According to PBEsol, Pd substituting for Co (next to 8 Co and 4 Ni) in Co5Ni4 (space group I4/mmm) (1 in 15) has a D(E) averaged from about 0.4 eV below to about 0.4 eV above EF of 1.092 states/eV per atom, a spin polarization P close to the Fermi level of -59.87 %, a total spin magnetic moment of the cell of 30.64 μB and a maximum spin magnetic moment on a single atom of 1.713 μB.
At the r2SCAN level, an isolated sheet of GaAlSe3 shows an IP of 6.45 eV.
According to vdW-DF2, a sheet of AsP (space group P21/m) (2 layers) has a computed band-gap energy of 1.23 eV. When bulk AsP (alloy, Cmce) is measured, the band gap is 0.23 eV (FTIR absorption).
According to HSE06, the point defect V(U)^× in UCu5 (space group F-43m, No. 216) (24-atom cell, U-rich) (remark: doubtful: it includes the strain energy of another functional's geometry) has a formation enthalpy of -3.41 eV.
According to PET-OMat-S (machine-learned potential), the point defect Au(Hg) in metacinnabar (HgS) (1 in 27) has a substitution energy of 0.89 eV.
According to HSE06+D3(BJ), Ce6Ge3Br4Cl2 (space group C2/m) has a net magnetic moment μ of 0.40 μB/atom.
According to vdW-DF-cx, a (110)-oriented Y4ScSe4 surface (space group I4/m, No. 87) (18.5 Å film) has a computed band-gap energy of 0.00 eV.
At the BEEF-vdW level, the point defect Mn(Sc) in ScAl2Si2 (space group P-3m1, No. 164) (11.1% Mn) shows a D(E) averaged from about 0.4 eV below to about 0.4 eV above EF of 0.333 states/eV per atom, a spin polarization P close to the Fermi level of -4.63 %, a total spin magnetic moment of the cell of 4.274 μB and a maximum spin magnetic moment on a single atom of 3.777 μB.
According to WC, YTiCu3Pd3 (space group Pm, No. 6) has a D(E) averaged from about 0.4 eV below to about 0.4 eV above EF of 0.582 states/eV per atom.
At the LDA level, the point defect Zr(Ba)^× (site 2 of 2) in Ba3ZrTi2O9 (space group P-3m1, No. 164) (30-atom cell) (remark: doubtful: the moment doesn't fit the electron count, so bands are partly filled on this k-mesh) shows a total spin magnetic moment of the cell of 0.632 μB and a maximum spin magnetic moment on a single atom of 0.199 μB.
At the BEEF-vdW level, a (110)-oriented Bi3Te2Se2 surface (space group C2/m, No. 12) (12.5 Å film) shows a D(E) averaged from about 0.2 eV below to about 0.2 eV above EF of 0.353 states/eV per atom.
At the LDA level, the point defect Te(I) in ZrIBr2 (space group Amm2, No. 38) (1 in 8) shows a computed energy gap between occupied and unoccupied states of 0.000 eV.
At the SevenNet-l3i5 (machine-learned potential) level, Cl substituting for N (site 4 of 4) in Ti5Ta3N4 (space group P4mm) (1 in 16) shows a substitution energy of 2.80 eV.
At the HSE06+D3 level, an isolated sheet of TiCl2 (space group Fmm2, No. 42) (3 layers) shows a mean nearest-neighbour distance of 2.436 angstrom, a thickness t measured between outermost atomic centres of 16.08 angstrom and an avg. interlayer spacing of 6.465 angstrom.
At the SOGGA level, the point defect V(Rh)^× in NbRhCo2 (space group P4/mmm, No. 123) (32-atom cell, from the pure elements) (remark: doubtful: it includes the strain energy of another functional's geometry) shows a formation enthalpy of 3.17 eV.
At the DD-r2SCANH level, the point defect Pt(Ag) in AgC4N3 (space group Ima2, No. 46) (1 in 6) shows a computed energy gap between occupied and unoccupied states of 3.623 eV, a total spin magnetic moment of the cell of 1 μB and a maximum spin magnetic moment on a single atom of 0.442 μB.